First-principles data

Formula	Space group	System	Functional	Calculated energy gap [eV]	observed
Fr-Sn-Bi compound Fr2SnBi2	Ibam	-	G0W0 with spin-orbit coupling	0.55	-
SiSe2	I-42d	-	HSE06	3.40	SiSe2 (phase not stated): band gap 2.4 eV
Ac-Co-Pb compound AcCoPb2	Cmcm	-	PBEsol	0.00	-
CsNbS2 (cesium niobium sulfide)	P63/mmc	-	r²SCAN+rVV10	0.21	-
K3VS4 (potassium vanadium sulfide)	Pnma	-	HSE06	2.60	-
CdSn4Te5	P3m1	start: r²SCAN	GW (G0W0@r²SCAN)	0.88	-
Na2Cu2ZnTe3	P63mc	-	HSE06	1.23	-
SrAl2Si2O8	P-3	-	r2SCAN	5.61	-
BaSb2O6	P-31m	-	HSE06	4.83	-
Lu2ZrF10 (lutetium zirconium fluoride)	Pmma	-	r2SCAN	5.92	-
Rb2SrTe2O6	R-3	-	r2SCAN	4.04	-
RbPaO3 (rubidium protactinium oxide)	Pm-3m	-	r2SCAN	3.38	-
Li4Pd2HF	P3m1	-	r2SCAN	0.00	-
α-YSF	-	-	r2SCAN	1.77	-
Sr2AsI	R-3m	-	HSE06	2.22	-
delafossite InCuO2	R-3m	-	HSE06	1.73	-
NaCu3S2 (sodium copper sulfide)	Fd-3m	-	HSE06	2.40	-
AlPO4	I-4	-	HSE06	7.54	AlPO4 (phase not stated): optical gap 8.1 eV
Ca3H4(CN2)	R-3m	-	DD-r²SCANH	3.80	-
OsAsP	Pmn21	-	HSE06	1.36	-
monoclinic Ga2S3	Cc	-	HSE06	2.98	band gap 3.2 eV
Pb3IF5	P-6m2	-	r2SCAN	2.92	-
ThTlNS	P-3m1	-	HSE06	2.05	-
Sc(IO3)3	P63	-	G0W0 with spin-orbit coupling	6.12	band gap 4.52 eV (UV-vis-NIR optical absorption edge)
Li-Sc-Mg-Sn compound LiScMg2Sn2	P-4m2	-	r2SCAN	0.73	-
AgSb2Se3Cl	P21/m	-	an optimally tuned hybrid with spin-orbit coupling	1.15	-
NaGe2Si4	Cmcm	-	r²SCAN+rVV10	0.00	-
PbI2 (lead iodide)	Pmma	-	HSE06	2.47	PbI2 (P-3m1): band gap 2.3 eV
MgAl2Ge3	P2/m	-	PBEsol	0.00	-
PbHfO3 (lead hafnium oxide)	I4cm	-	HSE06	3.74	PbHfO3 (perovskite, Pbam): band gap 3.4 eV (optical measurement)
CaB2O4	Pbcn	-	HSE06	7.03	-
LuBiB2O6	R-3	-	HSE06	5.25	-